| formula | space group | case | theory | remark | result | experimental value |
|---|---|---|---|---|---|---|
| CaMg2N2 | P-3m1 | -1.5% uniaxial strain along [0001] | CHGNet 0.3.0 (machine-learned potential) | - | energy relative to the unstrained cell 0.952 meV/atom; uniaxial stress, positive in tension -1.372 GPa | - |
| tetragonal lithium silver bromide (Li₃AgBr₂) | I4/mmm, No. 139 | - | PBEsol | - | bulk modulus 26 GPa | - |
| hexagonal tungsten titanium carbide (WTi₅C₆) | P6̄m2, No. 187 | cell parameters taken from WMo₅C₆ | r2SCAN | - | density of states within about 0.4 eV of the Fermi level 0.398 states/eV per atom | - |
| monoclinic ordered CaTiSn₀.₅Si₀.₅O₅ | C2, No. 5 | under biaxial strain of +2.25% in the (010) plane | PBEsol | without LO-TO splitting | highest zone-center phonon frequency 898 cm-1 | - |
| tetragonal ordered NaIn₀.₅Ga₀.₅S₂ | I4̄, No. 82 | - | HISS | - | calculated smallest direct gap 3.871 eV | - |
| tetragonal rubidium lithium magnesium selenide (RbLiMgSe₂) | I4̄m2, No. 119 | - | r2SCAN | - | volume 26 Å³/atom | - |
| AgScIrPt | F-43m | - | r2SCAN | - | formation energy -0.5 eV/atom | - |
| orthorhombic Cs₂CaTeS | Ima2, No. 46 | - | HSE12 | doubtful: the cell and its end members may not have kept one structure | energy of mixing from Cs2CaTe2 and Cs2CaS2 in the Ibam structure 8.293 meV/atom | - |
| cubic intermetallic CdRh₂Al | Fm3̄m, No. 225 | - | PBEsol | - | density of states within about 0.2 eV of the Fermi level 0.338 states/eV per atom; mean Fermi velocity 6.486 10⁵ m/s; shear modulus (Hill average) 71.21 GPa; Young's modulus (Hill average) 189.7 GPa; elastic constant C11 265.1 GPa; elastic constant C12 150.3 GPa | - |
| tetragonal YAlO₂S | P4mm, No. 99 | - | rev-vdW-DF2 | - | volume 15 Å³/atom | - |
| Mg2SnGeS6 | R3 | - | HSE06 | - | calculated smallest direct gap 2.268 eV; hole mass (harmonic mean over directions) 0.708 m_e | - |
| trigonal magnesium strontium sulfide (Mg₂SrS₃) | P3̄m1, No. 164 | - | r2SCAN | - | bulk modulus 69 GPa | - |
| tetragonal intermetallic Mn₂RuAl₃ | P4/mmm, No. 123 | - | HSE06 | doubtful | volume 15 Å³/atom | - |
| hexagonal calcium zirconium boride (CaZrB₄) | P6/mmm, No. 191 | - | HSE06 | - | lowest optical phonon at the zone centre (negative if imaginary) 196.8 cm⁻¹ | - |
| CdZn2WAs4 | I-42m | - | MACE-MPA-0 (machine-learned potential) | - | elastic constant C44 20.92 GPa; Poisson's ratio (Hill average) 0.383; longitudinal speed of sound in a polycrystal 3.670 km/s; transverse speed of sound in a polycrystal 1.596 km/s; elastic Debye temperature 183.9 K | - |
| marcasite-type ruthenium diantimonide | - | - | TM | - | formation energy -0.3 eV/atom | formation enthalpy = -50.39 kJ/mol (powder, high-temperature direct synthesis calorimetry) |
| rhombohedral ordered Cd₀.₇₅Hg₀.₂₅S₀.₂₅Te₀.₇₅ | R3m, No. 160 | - | r2SCAN | - | formation energy -0.5 eV/atom | - |
| trigonal barium tin vanadium oxide (BaSnV₂O₈) | P3̄m1, No. 164 | - | PBEsol | without LO-TO splitting | highest zone-center phonon frequency 971 cm-1 | - |
| monoclinic Ga₂AlN₂P | Cm, No. 8 | - | PBEsol | - | shear modulus (Hill average) 80.37 GPa; Young's modulus (Hill average) 202.8 GPa; Poisson's ratio (Hill average) 0.262; Vickers hardness (empirical estimate) 12.13 GPa; longitudinal speed of sound in a polycrystal 7.364 km/s | - |
| Ti2InC | P63/mmc | - | r2SCAN | - | lattice constant a 3.131 Å; lattice constant c 14.14 Å; density 6.156 g/cm³; mean distance to the nearest neighbour 2.347 Å; shortest distance from In to its first shell of neighbours 3.024 Å; longest distance from In to its first shell of neighbours 3.131 Å | a = 3.13, c = 14.06 Å (MAX phase), density = 6.19 g/cm³ (X-ray diffraction) |
| rhombohedral In₄BAs₄Sb | R3m, No. 160 | - | PBEsol | - | elastic Debye temperature 221.2 K | - |
| rhombohedral intermetallic SrNiAuCd | R3m, No. 160 | - | PBEsol | - | density of states within about 0.2 eV of the Fermi level 0.497 states/eV per atom; mean Fermi velocity 5.370 10⁵ m/s; shear modulus (Hill average) 22.58 GPa; Young's modulus (Hill average) 59.37 GPa; elastic constant C11 107.8 GPa; elastic constant C12 56.93 GPa | - |
| monoclinic Ca₄H₆BrCl | C2/m, No. 12 | +1.5% biaxial strain in (010), no Poisson relaxation | HLE16 | - | mean electronic relative permittivity 4.087; long-wavelength refractive index (mean over directions) 2.022 | - |
| BaTiAs2 | P63/mmc | +2.4% biaxial strain in the (0001) plane | TM | - | volume 25 Å³/atom | - |